Formula, Symmetry, System, Theory, Remark, Result, observed
Y6Rh5Cu, Cmmm, "(010) surface, 7.2 Å thick film", DFT-LDA, doubtful, electronic DOS in a window of about ±0.2 eV centered on the Fermi energy 0.646 states/eV per atom, -
LaCuZnGa2, I-4m2, -, BEEF-vdW, doubtful: it includes the strain energy of another functional's geometry, formation energy -0.46 eV per atom, -
Zr2Pt3Se10, P-3m1, "As substituting for Se (site 4 of 5), 1 in 30", GFN1-xTB (tight binding), doubtful: it relaxed to a cell whose proportions differ from the given one's by over 8%, electronic DOS in a window of about ±0.4 eV centered on the Fermi energy 0.766 states/eV per atom, -
Ca3Ni4Sn4, I-43m, "neutral Ca_{Sn} center, periodic cell with 33 atoms", GGA-PBEsol, -, electronic DOS in a window of about ±0.4 eV centered on the Fermi energy 0.620 states/eV per atom, -
V3Mo, Fm-3m, "neutral Vac_{V} center (next to 4 Mo and 4 V), periodic cell with 32 atoms", r2SCAN meta-GGA, -, mean outward relaxation of the nearest neighbours around the defect -0.111 Å; max. displacement of host atoms 0.117 Å, -
CaRuO3, R-3c, "(11-20) surface, 11.0 Å thick film", HSE06 hybrid DFT, doubtful: it includes the strain energy of another functional's geometry, surface energy γ 1.06 J/m², -
Ag3In7Sn2, P3m1, "neutral In_{Sn} center (next to 3 Ag, 3 In and 6 Sn), 36-atom supercell, elemental reference states", DFT-LDA, doubtful: it includes the strain energy of another functional's geometry, E_form -0.05 eV, -
TaNb2B4, Immm, -, r2SCAN meta-GGA, -, volume 10.4 A^3/atom, -
MgZr6Bi2, P-62m, "(10-10) surface, 13.5 Å thick film", HSE06 hybrid DFT, doubtful: it includes the strain energy of another functional's geometry, surface energy γ 1.49 J/m², -
La3Pd4Ge4, C2/m, -, SCAN+rVV10, -, electronic DOS in a window of about ±0.4 eV centered on the Fermi energy 0.619 states/eV per atom, -
Ca3N2, C2/m, -, HSE12s, -, computed E_gap 2.44 eV, "Ca3N2 (α, anti-bixbyite, Ia-3): band gap = 1.55 eV"
Ca5Pd4Ag, P4/mmm, "(110) surface, 5.0 Å thick film", DFT-LDA, -, work function φ 3.01 eV, -
IrRhZnGa, F-43m, "Pd substituting for Ir, 12.5% Pd", GGA-PBEsol, -, electronic DOS in a window of about ±0.4 eV centered on the Fermi energy 0.274 states/eV per atom, -
Hf3Zr3ZnBi2, P31m, -, GGA-PBEsol, -, electronic DOS in a window of about ±0.4 eV centered on the Fermi energy 0.608 states/eV per atom, -
Ti3Pt5, P4/mmm, "(110) surface, 4.7 Å film", r2SCAN meta-GGA, -, work function φ 4.52 eV, -
Pt2Cu3, P4_2/m, "(110) surface, 8.2 Å thick film", optPBE-vdW, -, electronic DOS in a window of about ±0.2 eV centered on the Fermi energy 0.621 states/eV per atom, -
Nb2Mn3Al, P6_3/mmc, -, MS1, doubtful: it includes the strain energy of another functional's geometry, formation energy -0.14 eV per atom, -
ZrPt4S5Se5, Cm, -, HISS+SOC, -, computed E_gap 1.25 eV, -
Pt2Ni2GeSi, P4mm, "neutral Si vacancy, 24-atom cell", TM, -, electronic DOS in a window of about ±0.4 eV centered on the Fermi energy 0.474 states/eV per atom, -
PtAl4Si, R-3m, "(10-10) surface, 4.9 Å film", r2SCAN meta-GGA, -, work function φ 4.20 eV, -
TeO2, Fdd2, "(010) surface, 7.9 Å thick film", PBEsol+D3(BJ), -, computed lowest direct band-gap energy E_dir 3.469 eV, "bulk TeO2 (alpha-TeO2 (paratellurite), P41212): smallest direct gap = 3.79 eV (powder, diffuse reflectance spectroscopy)"
Sc2TiAs3, I4/mmm, "(110) surface, 8.0 Å thick film", GGA-PBEsol, -, surface energy γ 0.72 J/m², -
Y5Zn, P4/mmm, "(110) surface, 10.0 Å thick film", GGA-PBEsol, -, surface energy γ 1.07 J/m², -
Sn3Si5Ge8, P3m1, "In substituting for Si (site 1 of 5), 1 in 15", r2SCAN meta-GGA, -, computed gap between the highest occupied and lowest unoccupied levels 0.000 eV, -
Ta3Mo, Immm, "(010) surface, 4.6 Å thick film", HSE06 hybrid DFT, -, work function φ 4.70 eV, -
Hf2ZrTiTe8, C2/m, "2D form, 2-layer", r²SCAN+D3(BJ), -, work function φ 4.92 eV, -
V2WSi2, -, "(100)-cut slab, ca. 10 Å thick, in the ordered crystal's own setting, outermost V sites occupied by Mo", HSE06 hybrid DFT, -, work function φ 4.70 eV, -
SnSiGe2, P3m1, -, r2SCAN meta-GGA, -, electronic DOS in a window of about ±0.4 eV centered on the Fermi energy 0.158 states/eV per atom, -
Ti2Ge, I4/mcm, "Al substituting for Ge, 1 in 8", DFT-LDA, doubtful: it includes the strain energy of another functional's geometry, substitution energy E_sub 1.26 eV, -
Cr2Se2ClI, Pmm2, "2D form, 2-layer", r²SCAN+rVV10, doubtful, work function φ 6.44 eV, -
Au5Ag4Al, P4/mmm, -, EAM (force field), doubtful: it relaxed to a cell whose proportions differ from the given one's by over 8%, B0 132 GPa, -
Mg4Pt2Ag, R-3m, "(0001) surface, 14.2 Å thick film", HSE06 hybrid DFT, doubtful: it includes the strain energy of another functional's geometry, surface energy γ 0.93 J/m², -